Formula  Symmetry  Case  Theory  Remark  Theoretical band gap [eV]  measured
ordered Mg0.25Zn0.75O  No. 7  -  rSCAN  -  1.86  Mg0.25Zn0.75O (alloy, P63mc): band gap = 3.83 eV (film, optical absorption)
zinc-blende CdS  F-43m  -2% uniaxial strain along [001]  HSE06@PBE  -  1.98  unstrained CdS (zincblende, F-43m): band gap = 2.4 eV (300 K, direct)
indium(III) chloride  -  2D slab  PBE0@PBE  -  6.19  -
ordered Cd0.5Zn0.5O  No. 156  (0001) in-plane biaxial strain of -1%  SCAN  -  0.32  -
ordered CdS0.6Se0.4  No. 160  -  PBE0  -  2.29  -
ordered W0.75Mo0.25O3  No. 65  shear strain of +4.5% between the [001] and [100] directions  LDA  -  0.16  -
Fe2CoPdNi4  No. 12  +0.75% axial strain in the [010] direction  PBE  -  0.00  -
YbMg2SbBi  P3m1  -2.25% uniaxial strain along [0001], other dimensions held  SCAN  4f levels left out  0.59  -
CsCl-type CsBr  Pm-3m  -  HSE06  -  5.43  band gap = 7.3 eV
CdI2-type tin diselenide  -  -  HSE03  -  0.78  band gap = 0.97 eV (trigonal, indirect)
BiScO3  I4/mcm  -  HSE06  -  1.78  -
MgZn5O6  No. 8  -  PBE  -  1.07  -